Computed values

LDA run on ordered AlP0.6As0.4 (space group Imm2) (remark: doubtful) finished: CBM effective mass = 0.33 m_0
PBEsol run on Ti5MoAl2C4 (space group P3m1) finished: electronic density of states near the Fermi level (within about 0.4 eV) = 0.329 states/eV per atom, G_H = 140.3 GPa, Young's modulus (Voigt–Reuss–Hill average) = 334.0 GPa, elastic stiffness c11 = 379.6 GPa, elastic stiffness c12 = 81.57 GPa, elastic stiffness c13 = 93.01 GPa
HSE06 run on chalcopyrite MgSnP2 finished: computed band gap = 2.10 eV
SCAN run on IrRh (space group R-3m) finished: atomic volume = 13.5 Å³/atom
HSE06 run on Y2SnS (space group R-3m), in the unit cell of Y2GeS finished: computed band gap = 0.00 eV
r2SCAN run on rhombohedral KNbO3 (space group R3m), +1% biaxial strain in the (10-10) plane (remark: without LO-TO splitting) finished: maximum zone-center phonon frequency (no LO-TO splitting) = 611 cm⁻¹ [experiment: unstrained KNbO3 (R3m): highest zone-centre phonon 600 cm⁻¹ (A1(TO) frequency)]
rVV10 run on AuAl6Si2 (space group P-62m) finished: ΔE_f = 0.02 eV/atom
DD-RSH-CAM run on KO (space group P42/mnm) finished: computed minimum direct band gap = 5.826 eV, median optical excitation energy = 14.30 eV
r2SCAN run on Au2AgZn (space group P4/mmm), pressure: 16 GPa finished: wavenumber of the lowest-lying optical phonon at the Brillouin zone centre (negative if imaginary) = 78.03 cm⁻¹
PET-OMAD-S (machine-learned potential) run on ordered KLiSe0.75S0.25 (space group I4mm) finished: G_H = 15.79 GPa, Young's modulus (Voigt–Reuss–Hill average) = 39.21 GPa, largest normal-mode wavenumber at the simulation cell's Brillouin-zone center = 384.6 cm⁻¹, mixing enthalpy with respect to P4/nmm KLiSe and P4/nmm KLiS = 3.246 meV per atom, Poisson's ratio from the Hill-averaged bulk and shear moduli = 0.241, longitudinal wave speed c_L in a polycrystal = 4.130 km s⁻¹
LDA run on ordered Al0.5In0.25Ga0.25P0.25Sb0.75 (space group Amm2) finished: wavenumber of the lowest-lying optical phonon at the Brillouin zone centre (negative if imaginary) = 29.74 cm⁻¹
optPBE-vdW run on SrPt2ZnIn (space group I-4m2) finished: electronic density of states near the Fermi level (within about 0.2 eV) = 0.434 states/eV per atom
LDA run on FeIr2Rh (space group I-4m2), pressure: 2 GPa finished: net spin moment = 0.40 μB/atom
PBEsol run on Sc2Sn (space group P6_3/mmc) finished: bulk elastic modulus = 78 GPa
PET-OMAD-S (machine-learned potential) run on In4NAs3 (space group Pmm2) finished: atomic volume = 24.5 Å³/atom
SevenNet-0 (machine-learned potential) run on Ba3Sr3As2PBr3 (space group Cm), +1.2% biaxial strain in the (010) plane finished: atomic volume = 36.0 Å³/atom
r2SCAN run on ordered Mg0.5Cd0.5AgScTe3 (space group P1) finished: computed band gap = 1.55 eV
PBEsol run on ordered Al0.25Ga0.75O (space group P1) finished: ε(0) = 7.9
HSE06+BSE run on AlSiCN (space group P3m1), -1.2% isotropic strain within the (0001) plane finished: refractive index at 589 nm including excitonic effects = 2.493
r2SCAN+D3(BJ)-ATM run on CuTaO3 (space group C2/m) finished: atomic volume = 13.5 Å³/atom
PBEsol run on AlB2-type ScB2, -1.6% isotropic strain within the (0001) plane finished: relative change in the (0001) interplanar spacing = 0.629 %
PET-OMat-S (machine-learned potential) run on ordered CuScS1.5Te0.5 (space group C2) finished: ΔE_f = -1.08 eV/atom
optB88-vdW run on SnVS4 (space group R3m), in the unit cell of SnMoS4 finished: electronic density of states near the Fermi level (within about 0.2 eV) = 0.391 states/eV per atom, near-E_F spin polarization = -37.40 %, maximum spin magnetic moment on a single atom = 0.982 μB
LDA run on CsRbYInO4 (space group P2/m) finished: CBM effective mass = 0.30 m_0
PBEsol run on Sc2GeTe (space group R-3m) finished: electrical resistivity at 300 K = 19.6 μΩ cm
PBEsol run on ScIr2In (space group Fm-3m) finished: bulk elastic modulus = 197 GPa
MACE-MPA-0 (machine-learned potential) run on Au4SnSb (space group P4mm) finished: wavenumber of the lowest-lying optical phonon at the Brillouin zone centre (negative if imaginary) = 34.65 cm⁻¹
HSE06 run on MgInBr2Cl (space group P4/mmm) finished: ΔE_f = -1.35 eV/atom
vdW-DF3-opt2 run on ordered Mg0.75Cd0.25Te0.5S0.5 (space group Cmm2) finished: CBM effective mass = 0.19 m_0
r2SCAN+D3(BJ) run on HfSnPtSe6 (space group R3), -1.2% biaxial strain in the (0001) plane finished: lattice constant a = 6.396 Å, lattice constant c = 18.69 Å, mass density = 7.268 g/cm3, average nearest-neighbor distance = 2.562 Å, shortest Pt–neighbor distance in the first coordination shell = 2.528 Å, largest Pt–ligand distance in the first coordination shell = 2.530 Å
PBEsol run on Sn2SiN4 (space group P2_1/m) (remark: doubtful) finished: ε(0) = 12.7
r2SCAN run on ordered Mg0.25Cd0.75S0.5Se0.5 (space group R3m), +2% isotropic strain within the (0001) plane finished: strain energy = 6.861 meV per atom, mean biaxial stress (tension positive) = 2.549 GPa